{"compound": "Sr₃Lu₂O₅Cl₂", "space_group": "I4/mmm, No. 139", "method": "r2SCAN meta-GGA", "mean atomic volume [Å³ per atom]": 18.1}
{"compound": "Na5Co3H12", "space_group": "Im-3m", "method": "DFT (PBE)", "mean atomic volume [Å³ per atom]": 8.7}
{"compound": "ZnVO₃", "space_group": "I4mm, No. 107", "method": "r2SCAN meta-GGA", "mean atomic volume [Å³ per atom]": 13.9}
{"compound": "TeI₂", "space_group": "Pbca, No. 61", "method": "r2SCAN+rVV10", "mean atomic volume [Å³ per atom]": 42.0}
{"compound": "LuFe₄Ge₂", "space_group": "Pnnm, No. 58", "method": "r2SCAN meta-GGA", "mean atomic volume [Å³ per atom]": 14.6}
{"compound": "BaSeO₃", "space_group": "P2₁3, No. 198", "method": "DFT (PBE)", "mean atomic volume [Å³ per atom]": 20.0}
{"compound": "AuTaCl₇", "space_group": "P1, No. 1", "method": "r2SCAN+D4", "mean atomic volume [Å³ per atom]": 27.9}
{"compound": "ScUO4", "space_group": "I41/amd", "method": "r2SCAN meta-GGA", "mean atomic volume [Å³ per atom]": 11.7}
{"compound": "AgCd", "space_group": "R-3, No. 148", "method": "r2SCAN meta-GGA", "mean atomic volume [Å³ per atom]": 20.0, "experiment": "AgCd (Pm-3m): volume = 18.46 Å³/atom (diffraction)"}
{"compound": "CsCo₂O₆", "space_group": "Fd-3m, No. 227", "method": "r2SCAN meta-GGA", "mean atomic volume [Å³ per atom]": 12.3}
{"compound": "Cs2LiGdI6", "space_group": "P63mc", "method": "DFT (PBE)", "mean atomic volume [Å³ per atom]": 51.3}
{"compound": "KLiNi₂O₄", "space_group": "C2/m, No. 12", "method": "r2SCAN+U", "mean atomic volume [Å³ per atom]": 10.0}
{"compound": "Ta₉Re₂Ni₂C₇", "space_group": "I4/mmm, No. 139", "method": "r2SCAN meta-GGA", "mean atomic volume [Å³ per atom]": 12.1}
{"compound": "HfIrSn", "space_group": "P-62m, No. 189", "method": "r2SCAN meta-GGA", "mean atomic volume [Å³ per atom]": 19.0}
{"compound": "RbAu₃S₂", "space_group": "P-3m1, No. 164", "method": "r2SCAN+rVV10", "mean atomic volume [Å³ per atom]": 26.4}
{"compound": "MnF₃", "space_group": "C2/m, No. 12", "method": "r2SCAN+U", "mean atomic volume [Å³ per atom]": 12.0, "experiment": "MnF3 (C2/c): volume = 12.55 Å³/atom (diffraction)"}
{"compound": "Mg(OH)₂", "space_group": "P31m, No. 157", "method": "r2SCAN+D3", "mean atomic volume [Å³ per atom]": 7.6, "experiment": "Mg(OH)2 (P-3m1): volume = 8.15 Å³/atom (diffraction)"}
{"compound": "Fe₃NiSi₄", "space_group": "R3, No. 146", "system": "spin polarisation off", "method": "r2SCAN meta-GGA", "mean atomic volume [Å³ per atom]": 10.7}
{"compound": "As₄OS₃·H₂O", "space_group": "P1, No. 1", "method": "r2SCAN+D4", "mean atomic volume [Å³ per atom]": 20.1}
{"compound": "defect chalcopyrite ZnIn₂Se₄", "method": "r2SCAN meta-GGA", "mean atomic volume [Å³ per atom]": 27.5, "experiment": "volume = 26.60 Å³/atom (diffraction)"}
{"compound": "corundum-type V2O3", "space_group": "R-3c", "method": "r2SCAN+U", "mean atomic volume [Å³ per atom]": 10.2, "experiment": "volume = 9.86 Å³/atom (diffraction)"}
{"compound": "SrCo(TeO₃)₂", "space_group": "P2₁/c, No. 14", "method": "r2SCAN+U", "mean atomic volume [Å³ per atom]": 14.5}
{"compound": "Co(ClO₂)Cl₂", "space_group": "Cmcm, No. 63", "method": "r2SCAN+U", "mean atomic volume [Å³ per atom]": 20.4}
{"compound": "Zr2Ta3Os2Ir3", "space_group": "Immm", "method": "DFT (PBE)", "mean atomic volume [Å³ per atom]": 17.4}
{"compound": "Cs₂CdTcCl₆", "space_group": "Fm-3m, No. 225", "method": "r2SCAN meta-GGA", "mean atomic volume [Å³ per atom]": 29.4}
{"compound": "CuSnTa₂Se₄", "space_group": "R3m, No. 160", "method": "r2SCAN meta-GGA", "mean atomic volume [Å³ per atom]": 21.0}
{"compound": "Ba₂Fe(CN)₆", "space_group": "P-3, No. 147", "method": "r2SCAN+rVV10", "mean atomic volume [Å³ per atom]": 14.9}
{"compound": "Y4Rh4Si7", "space_group": "Cm", "method": "r2SCAN meta-GGA", "mean atomic volume [Å³ per atom]": 18.0}
{"compound": "LaRhSb", "space_group": "P6₃/mmc, No. 194", "method": "r2SCAN meta-GGA", "mean atomic volume [Å³ per atom]": 25.1}
{"compound": "Ba₂AgReO₆", "space_group": "Fm-3m, No. 225", "method": "r2SCAN meta-GGA", "mean atomic volume [Å³ per atom]": 15.0}
{"compound": "ScMn₂Al₃", "space_group": "Pmmm, No. 47", "method": "r2SCAN meta-GGA", "mean atomic volume [Å³ per atom]": 15.7}
{"compound": "LiSn", "space_group": "P6₂, No. 171", "method": "r2SCAN meta-GGA", "mean atomic volume [Å³ per atom]": 23.8, "experiment": "LiSn (P2/m): volume = 20.53 Å³/atom (diffraction)"}